Simulation summary

Formula	Space group	Method	Remark	Energy of formation [eV/atom]	measured
AsSbSe$_2$Te	R3m	r2SCAN+rVV10	doubtful: it includes the strain energy of another functional's geometry	-0.09	-
FeCoNi6	R-3m	PBEsol	-	0.08	-
GeSi$_3$O$_8$	C2/m	PBE	doubtful: it includes the strain energy of another functional's geometry	-2.34	-
Ga$_2$HgSr$_2$O$_6$	R$\bar{3}$m	PBEsol	-	-1.75	-
Zr$_3$HfCN$_3$	Amm2	PET-OMat-S (machine-learned potential)	-	-1.63	-
MnTiO2Br2	Pmm2	r2SCAN	doubtful: it includes the strain energy of another functional's geometry	-2.20	-
HfSiO$_4$	Pmn2$_1$	PBE	doubtful: it includes the strain energy of another functional's geometry	-2.93	HfSiO4 (I41/amd): formation enthalpy = -2050 kJ/mol (powder, 298 K, drop solution calorimetry)
GaMg$_6$Sb	Pmm2	PBE+D3(BJ)	doubtful: it includes the strain energy of another functional's geometry	-0.04	-
VTi$_3$C$_2$N$_2$	R3m	optB86b-vdW	doubtful: it includes the strain energy of another functional's geometry	-1.32	-
Cs2RbBr3	I4/mmm	r2SCAN+D4+SOC	doubtful: it includes the strain energy of another functional's geometry	-2.12	-
NbTaY$_2$O$_8$	P2	MACE-MPA-0 (machine-learned potential)	-	-3.35	-
In$_2$B$_3$N$_3$As$_2$	R3m	rVV10	-	0.19	-
In$_2$TeO	Ama2	MACE-MPA-0 (machine-learned potential)	doubtful: it relaxed to a cell whose proportions differ from the given one's by over 8%	-0.59	-
K2AgAlCl6	Fm-3m	LDA	-	-1.68	-
ZrMgSb$_2$	R$\bar{3}$m	PBEsol	-	-0.43	-
YSc2Al3N6	P3m1	PBEsol	-	-1.56	-
VTiO$_4$	Pmn2$_1$	r2SCAN+D3(BJ)-ATM	doubtful: it includes the strain energy of another functional's geometry	-2.95	-
Mn6O5F7	C2	PBE+U	-	-2.45	-
ZnLa$_2$SiO$_6$	P4/mmm	PBEsol	-	-2.86	-
SbNbO4	P-4m2	PBE	-	-1.72	-
BaMn3Ni4O12	Im-3	PBE+U	-	-1.54	-
Sn$_2$GeC	Cm	PBEsol	-	0.74	-
CaGeCO	R3m	PBEsol	-	0.03	-
PbLiN	P4$_2$/mmc	r2SCAN	-	0.19	-
InGaAl2Sb4	Pm	PBE	-	-0.14	-
MoNbSe$_2$Te$_2$	P$\bar{6}$m2	PBE+rVV10L	-	-0.50	-
HfGe2TiO8	Pmm2	PBEsol	-	-2.40	-
ZrHfN$_2$	C2/m	PET-OMAD-S (machine-learned potential)	-	-1.96	-
ZrSnSrBaO$_6$	F$\bar{4}$3m	PBEsol	-	-2.87	-
MgZnF4	Cmmm	r2SCAN	doubtful: it includes the strain energy of another functional's geometry	-3.23	-
AlGa$_2$InP$_4$	Pm	PBE	-	-0.40	-
ZnSiO$_3$	Imm2	PBEsol	-	-2.17	ZnSiO3 (phase not stated): formation enthalpy = -1260 kJ/mol (298 K)